cubic LiScNiSi (F-43m), +1.2% biaxial strain parallel to (001); DFT-HSE06; atomic volume: 13 Å3/atom
tetragonal MnCo5Pd2 (I4/mmm); r²SCAN+rVV10; atomic volume: 12 Å3/atom
monoclinic ordered Cd0.5Hg0.25Mg0.25S0.25Se0.75 (Pm); DFT-PBEsol; atomic volume: 27 Å3/atom
cubic Zr4AlN3 (Pm-3m); TM; atomic volume: 14 Å3/atom
tetragonal La2GeMoO8 (I-4); vdW-DF-cx; atomic volume: 14 Å3/atom
Ru2CuAl3 (P3m1); optB88-vdW; atomic volume: 15 Å3/atom
triclinic GaB4As3PSb (P1); DFT-r2SCAN; atomic volume: 16 Å3/atom
SrYAl4 (F-43m); r²SCAN+D3(BJ); atomic volume: 21 Å3/atom
LiCo2IO6 (R3); r²SCAN+rVV10; atomic volume: 10 Å3/atom
trigonal TiSnS4 (P3m1), -1% biaxial strain parallel to (0001); r²SCAN+rVV10; atomic volume: 21 Å3/atom
trigonal BaSr2As2 (P-3m1); DFT-r2SCAN (remark: doubtful: two programs disagree under PBEsol); atomic volume: 37 Å3/atom
indium vanadate-III, uniaxial strain ε = +0.8% along [100]; DFT-PBEsol; atomic volume: 14 Å3/atom; vs experiment: unstrained InVO4 (Cmcm): volume = 13.53 Å³/atom (diffraction)
rhombohedral Mg4Te7O (R3); DFT-r2SCAN; atomic volume: 27 Å3/atom
AlB2-type zirconium diboride, uniaxial strain ε = -1.6% along [1-100]; LAK; atomic volume: 10 Å3/atom; vs experiment: unstrained ZrB2 (P6/mmm): volume = 10.18 Å³/atom (diffraction)
SiGe4C (P3m1); PET-MAD-S 1.6 (machine-learned potential); atomic volume: 19 Å3/atom
hexagonal Zr4C2SbS (P-6m2); r²SCAN+SOC; atomic volume: 17 Å3/atom
tetragonal ordered In0.5Al0.5Au (P4/mmm); r²SCAN+SOC; atomic volume: 18 Å3/atom
rhombohedral scandium aluminate (R32); MS1; atomic volume: 10 Å3/atom; vs experiment: ScAlO3 (Pnma): volume = 9.30 Å³/atom (293 K, diffraction)
chalcopyrite ZnSiP2 (I-42d); SevenNet-l3i5 (machine-learned potential); atomic volume: 19 Å3/atom
rhombohedral RhCu5 (R32); r²SCAN+SOC; atomic volume: 12 Å3/atom
cubic barium yttrium oxide (Fd-3m), +2.25% biaxial strain parallel to (110); PET-OMAD-S (machine-learned potential); atomic volume: 18 Å3/atom
hexagonal Mg5ZnO6 (P-6m2); SevenNet-0 (machine-learned potential); atomic volume: 11 Å3/atom
tetragonal ordered Mg0.25Cd0.25Hg0.5Se (I-42m), uniaxial strain ε = +1.6% along [100]; DFT-r2SCAN; atomic volume: 29 Å3/atom
Mg2SeS (Pmc21); PET-OMat-S (machine-learned potential); atomic volume: 25 Å3/atom
tetragonal CdSnGe2P4 (I-4); DFT-r2SCAN; atomic volume: 23 Å3/atom
tetragonal BaCaBiF (P4/nmm); DFT (LDA); atomic volume: 28 Å3/atom
trigonal Be2PbZnTe4 (P3m1); DFT-HSE06; atomic volume: 29 Å3/atom
orthorhombic Ca3SnSe4 (Cmmm); DFT-r2SCAN; atomic volume: 27 Å3/atom
rock-salt hafnium nitride; PET-OMat-S (machine-learned potential); atomic volume: 12 Å3/atom; vs experiment: volume = 11.53 Å³/atom (diffraction)
cubic ordered AgI0.25Cl0.75 (Pm-3m); DFT-PBEsol; atomic volume: 22 Å3/atom
tetragonal BaAl2AuZn (I4mm); PET-MAD-S 1.6 (machine-learned potential); atomic volume: 23 Å3/atom
monoclinic ordered Sn0.5Ge0.5Te (Pm); DFT-PBEsol; atomic volume: 29 Å3/atom